Computed values

rhombohedral PdFeSi<sub>4</sub>(11-20) [R-3m] (3.8 Å slab) was studied in GGA-PBEsol, where its average DOS within approximately ±0.2 eV of the Fermi level equals 0.521 states/eV per atom, its spin polarization near E<sub>F</sub> equals -24.37 % and its max. atomic spin moment m<sub>s</sub> equals 0.817 μB.
hexagonal Mn<sub>2</sub>SbBi(11-20) [P-6m2] (4.2 Å slab) was studied in SevenNet-0 (machine-learned potential), where its surface energy σ equals 0.54 J/m².
Experimentally, KO3Cl (P21/m) has a band gap of 8.0 eV (reflection and photoemission yield spectra). monoclinic KO<sub>3</sub>Cl [P2<sub>1</sub>/m] was studied in BLYP, where its computed lowest direct band-gap energy E<sub>dir</sub> equals 5.584 eV.
Within MACE-MPA-0+D3(BJ) (machine-learned potential), trigonal In<sub>2</sub>NP(11-20) [P3m1] (7.8 Å slab) is found to have a surface energy σ of 0.72 J/m².